Calculations on the orthorhombic HfPtSi (112) surface [Pnma, no. 62] with DFT-PBEsol yield a WF of 4.5 eV.
As measured, Eu (bcc, Im-3m) has a work function of 2.5 eV (photoemission). With r²SCAN+rVV10, we obtain for the (100) surface plane of orthorhombic Eu (europium) [Cmme, no. 67] a WF of 2.5 eV.
Calculations on tetragonal VZn2Ga [P4/mmm, no. 123] (without spin polarization) with r²SCAN+rVV10 yield a formation energy from the elements of -0.2 eV atom⁻¹.
With r²SCANh, we obtain for triclinic Bi17Sc6SbO36 [P1, no. 1] a formation energy from the elements of -1.8 eV atom⁻¹.